trigonal TiWC in P3m1
functional: r²SCAN
density of electronic states g(E) within roughly 0.2 eV on either side of the Fermi level: 0.243 states/eV per atom
mean Fermi speed: 2.363 10⁵ m/s
Voigt–Reuss–Hill shear modulus: 130.9 GPa
aggregate Young's modulus Y (VRH): 335.8 GPa
elastic tensor component C11: 471.8 GPa
elastic tensor component C12: 174.2 GPa

half-Heusler MgCuBi
functional: GGA-PBEsol
density of electronic states g(E) within roughly 0.2 eV on either side of the Fermi level: 0.195 states/eV per atom
mean Fermi speed: 7.737 10⁵ m/s
Voigt–Reuss–Hill shear modulus: 32.65 GPa
aggregate Young's modulus Y (VRH): 83.85 GPa
elastic tensor component C11: 100.5 GPa
elastic tensor component C12: 46.89 GPa

tetragonal Ca3Hf3Al2C2 in P-4m2, uniaxially strained by +0.5% along [110]
functional: revTPSS
density of electronic states g(E) within roughly 0.2 eV on either side of the Fermi level: 0.335 states/eV per atom

orthorhombic AgPbSn in Fmmm
functional: GGA-PBEsol
density of electronic states g(E) within roughly 0.2 eV on either side of the Fermi level: 0.390 states/eV per atom

CrNbO4 in Cmmm
functional: LDA
density of electronic states g(E) within roughly 0.2 eV on either side of the Fermi level: 0.223 states/eV per atom
spin polarization around the Fermi energy: 81.47 %
largest on-site spin moment: 2.687 μB

trigonal V2S3Se in P3m1, with the lattice vectors of Hf2S3Se
functional: PBE+D3(BJ)
remark: doubtful
density of electronic states g(E) within roughly 0.2 eV on either side of the Fermi level: 0.424 states/eV per atom
spin polarization around the Fermi energy: 44.98 %

TaWS2Se2 in P3m1, +0.75% biaxial strain in the (0001) plane
functional: vdW-DF-C09
remark: doubtful: the average over energy may be far from the value at the Fermi level itself, and can even change the other way
density of electronic states g(E) within roughly 0.2 eV on either side of the Fermi level: 0.447 states/eV per atom

trigonal IrPtO4 in P-3m1
functional: WC
density of electronic states g(E) within roughly 0.2 eV on either side of the Fermi level: 0.442 states/eV per atom

monoclinic CoPt2Cu in P2/m
functional: revPBE
density of electronic states g(E) within roughly 0.2 eV on either side of the Fermi level: 1.173 states/eV per atom
mean Fermi speed: 2.928 10⁵ m/s
spin polarization around the Fermi energy: -67.93 %
largest on-site spin moment: 1.895 μB

monoclinic BiTi2SbO6 in Cm
functional: SCAN
density of electronic states g(E) within roughly 0.2 eV on either side of the Fermi level: 0.218 states/eV per atom
spin polarization around the Fermi energy: 71.15 %
largest on-site spin moment: 0.725 μB

orthorhombic HfTa2Nb2C5 in Imm2, biaxially strained by +3% in the (001) plane, cell otherwise fixed
functional: LDA
density of electronic states g(E) within roughly 0.2 eV on either side of the Fermi level: 0.321 states/eV per atom

PtCo3CuAl3 in P4mm
functional: r²SCAN
remark: doubtful
density of electronic states g(E) within roughly 0.2 eV on either side of the Fermi level: 0.435 states/eV per atom

orthorhombic ZrPtGe2 in Pmc21
functional: GGA-PBE
density of electronic states g(E) within roughly 0.2 eV on either side of the Fermi level: 0.494 states/eV per atom

GaAlNAs in P3m1
functional: GGA-PBE
density of electronic states g(E) within roughly 0.2 eV on either side of the Fermi level: 0.144 states/eV per atom
mean Fermi speed: 4.063 10⁵ m/s

cubic WNi2Al in Fm-3m, with the lattice vectors of TiNi2Al
functional: GGA-PBEsol
density of electronic states g(E) within roughly 0.2 eV on either side of the Fermi level: 0.634 states/eV per atom
mean Fermi speed: 4.093 10⁵ m/s
Voigt–Reuss–Hill shear modulus: 55.66 GPa
aggregate Young's modulus Y (VRH): 155.1 GPa
elastic tensor component C11: 263.8 GPa
elastic tensor component C12: 231.7 GPa

tetragonal CdPbSe2 in P4/mmm, pressurized to 4 GPa
functional: GGA-PBE
density of electronic states g(E) within roughly 0.2 eV on either side of the Fermi level: 0.157 states/eV per atom
mean Fermi speed: 6.701 10⁵ m/s

ZrSiGe2 in P3m1
functional: rev-vdW-DF2
density of electronic states g(E) within roughly 0.2 eV on either side of the Fermi level: 0.452 states/eV per atom
mean Fermi speed: 2.085 10⁵ m/s

tetragonal Nb2CN in P4/mmm, under uniaxial strain of +4.5% in the [100] direction, other dimensions fixed
functional: r²SCAN
density of electronic states g(E) within roughly 0.2 eV on either side of the Fermi level: 0.459 states/eV per atom
mean Fermi speed: 7.709 10⁵ m/s
strain energy Es: 34.40 meV atom⁻¹
applied uniaxial stress (σ > 0 for tension): 21.08 GPa

tetragonal Ta4N5 in I4/m, -2% (110) biaxial strain
functional: GGA-PBEsol
density of electronic states g(E) within roughly 0.2 eV on either side of the Fermi level: 0.170 states/eV per atom
strain energy Es: 20.28 meV atom⁻¹
avg. in-plane stress (+ = tension): -14.92 GPa

monoclinic HfPt3Si4 in Pm, under uniaxial strain of +2.4% in the [100] direction, other dimensions fixed
functional: GGA-PBE
density of electronic states g(E) within roughly 0.2 eV on either side of the Fermi level: 0.509 states/eV per atom
strain energy Es: 6.081 meV atom⁻¹
applied uniaxial stress (σ > 0 for tension): 4.918 GPa

hexagonal Ta3GeS4O in P-6m2
functional: GGA-PBE
density of electronic states g(E) within roughly 0.2 eV on either side of the Fermi level: 0.366 states/eV per atom

tetragonal LiAuPbN2 in P-4m2, with the lattice vectors of LiAgPbN2
functional: GGA-PBEsol
density of electronic states g(E) within roughly 0.2 eV on either side of the Fermi level: 0.293 states/eV per atom

W2CuPt in Pmm2
functional: r²SCAN
density of electronic states g(E) within roughly 0.2 eV on either side of the Fermi level: 0.483 states/eV per atom
mean Fermi speed: 4.405 10⁵ m/s

δ2-molybdenum mononitride
functional: SCAN
density of electronic states g(E) within roughly 0.2 eV on either side of the Fermi level: 0.444 states/eV per atom
mean Fermi speed: 7.306 10⁵ m/s

orthorhombic CrMnO4 in Cmmm, uniaxially strained by -1.5% along [100]
functional: GGA-PBEsol
density of electronic states g(E) within roughly 0.2 eV on either side of the Fermi level: 0.342 states/eV per atom
spin polarization around the Fermi energy: -65.18 %
largest on-site spin moment: 2.128 μB
strain energy Es: 3.121 meV atom⁻¹
applied uniaxial stress (σ > 0 for tension): -7.294 GPa

TiMoCN in R3m
functional: LDA
density of electronic states g(E) within roughly 0.2 eV on either side of the Fermi level: 0.383 states/eV per atom
mean Fermi speed: 5.392 10⁵ m/s

K4CuCrS4 in I222, -1% biaxial strain in the (001) plane
functional: PW91
density of electronic states g(E) within roughly 0.2 eV on either side of the Fermi level: 0.475 states/eV per atom
spin polarization around the Fermi energy: 100 %
largest on-site spin moment: 2.720 μB

monoclinic BaZrFe4P4 in C2/m, -1.6% (100) biaxial strain
functional: GGA-PBE
density of electronic states g(E) within roughly 0.2 eV on either side of the Fermi level: 0.652 states/eV per atom
strain energy Es: 2.365 meV atom⁻¹
avg. in-plane stress (+ = tension): -1.093 GPa

body-centered cubic columbium
functional: GGA-PBEsol
density of electronic states g(E) within roughly 0.2 eV on either side of the Fermi level: 1.470 states/eV per atom
mean Fermi speed: 5.767 10⁵ m/s
unscreened plasma energy averaged over polarisation directions: 9.425 eV
orientationally averaged ρλ figure of merit: 3.839 10⁻¹⁶ Ω m²
observed: plasma energy 7.21 eV (from infrared Drude fit, optical), product of resistivity and mean free path 3.7 10⁻¹⁶ Ω m² (the empirical constant of Goodman and Kuhn)

Hf3V2N5 in Immm, on the lattice of Ti3V2N5
functional: LAK
density of electronic states g(E) within roughly 0.2 eV on either side of the Fermi level: 0.604 states/eV per atom

ZrTiSi2 in Pmmn, at 12 GPa
functional: GGA-PBEsol
density of electronic states g(E) within roughly 0.2 eV on either side of the Fermi level: 0.367 states/eV per atom

tetragonal LuCu2Si2 in I4/mmm
functional: GGA-PBE
density of electronic states g(E) within roughly 0.2 eV on either side of the Fermi level: 0.202 states/eV per atom